Computed values

| Formula | Space group | System | Functional | Remark | Highest optical phonon frequency at Γ [cm-1] | measured |
|---|---|---|---|---|---|---|
| AlB2-type ZrB2 | P6/mmm | - | PBE | without LO-TO splitting | 760 | - |
| AgCuS (silver copper sulfide) | Cmcm, No. 63 | - | PBEsol | without LO-TO splitting | 313 | - |
| In$_{2}$PSb | P-4m2, No. 115 | - | PET-OMAD-S (machine-learned potential) | without LO-TO splitting | 281 | - |
| TiNbB | P3m1 | - | PET-MAD-S 1.6 (machine-learned potential) | without LO-TO splitting | 583 | - |
| tetragonal BaNi$_{2}$As$_{2}$ | I4/mmm, No. 139 | - | PBEsol | without LO-TO splitting | 250 | highest zone-centre phonon = 235.2 cm⁻¹ (tetragonal ThCr2Si2-type, single crystal, 300 K, polarised Raman scattering) |
| TaNbC (tantalum niobium carbide) | P3m1, No. 156 | - | r2SCAN | without LO-TO splitting | 635 | - |
| rock-salt LaSe | Fm-3m, No. 225 | +1.5% equibiaxial strain in (001), other strain components zero | PBEsol | without LO-TO splitting | 187 | - |
| CsCl-type LiAg | Pm-3m | - | r2SCAN | without LO-TO splitting | 324 | - |
| AlGaP$_{2}$ (aluminum gallium phosphide) | P-4m2, No. 115 | - | PBEsol | without LO-TO splitting | 434 | - |
| Si$_{2}$GeSn | Pmm2, No. 25 | - | PET-OMAD-S (machine-learned potential) | without LO-TO splitting | 448 | - |
| L11 PtCu | - | ε_[0001] = +1.5%, uniaxial | PBEsol | without LO-TO splitting | 234 | - |
| ScInN$_{2}$ (scandium indium nitride) | P4/mmm, No. 123 | - | PET-OMAD-S (machine-learned potential) | without LO-TO splitting | 522 | - |
| Hf$_{2}$CO | R3m, No. 160 | - | PBEsol | without LO-TO splitting | 635 | - |
| ZrW$_{3}$N$_{4}$ (zirconium tungsten nitride) | Pm-3m, No. 221 | - | PBEsol | without LO-TO splitting | 531 | - |
| wurtzite BP | - | pressure: 6 GPa | GFN1-xTB (tight binding) | without LO-TO splitting | 819 | BP (zinc blende, F-43m) at ambient pressure: highest zone-centre phonon = 794 cm⁻¹ (300 K, Raman scattering) |
| zircon-type ZrSiO$_{4}$ | - | pressure: 20 GPa | PBEsol | without LO-TO splitting | 1104 | ZrSiO4 (zircon, tetragonal, I41/amd) at ambient pressure: highest zone-centre phonon = 1008 cm⁻¹ (Raman spectroscopy) |
| HfSiC$_{2}$ | P3m1, No. 156 | - | PBEsol | without LO-TO splitting | 782 | - |
| delafossite AgInO$_{2}$ | R-3m, No. 166 | - | PBEsol | without LO-TO splitting | 601 | highest zone-centre phonon = 614 cm⁻¹ (3-layer polytype, powder, Raman) |
| NbWCo6 | P-6m2 | - | PBEsol | without LO-TO splitting | 312 | - |
| AlB2-type NbB$_{2}$ | - | +2% (11-20) biaxial strain | r2SCAN | without LO-TO splitting | 800 | - |
| zinc-blende ZnO | - | pressure: 6 GPa | PET-OMAD-S (machine-learned potential) | without LO-TO splitting | 412 | ZnO (P63mc): highest zone-centre phonon = 552 cm⁻¹ (the silent B1 mode, at 10 K, by inelastic neutron scattering, on a single crystal) |
| VRuN (vanadium ruthenium nitride) | P4/nmm, No. 129 | - | PBEsol | without LO-TO splitting | 610 | - |
| SiC | P-6m2, No. 187 | -0.5% (0001) biaxial strain | rev-vdW-DF2 | without LO-TO splitting | 1017 | unstrained SiC (3-layer polytype, F-43m): highest zone-centre phonon = 795 cm⁻¹ (Raman) |
| rock-salt LaTe | Fm-3m | -4.5% biaxial strain in the (111) plane, other dimensions held | MACE-MPA-0 (machine-learned potential) | without LO-TO splitting | 166 | - |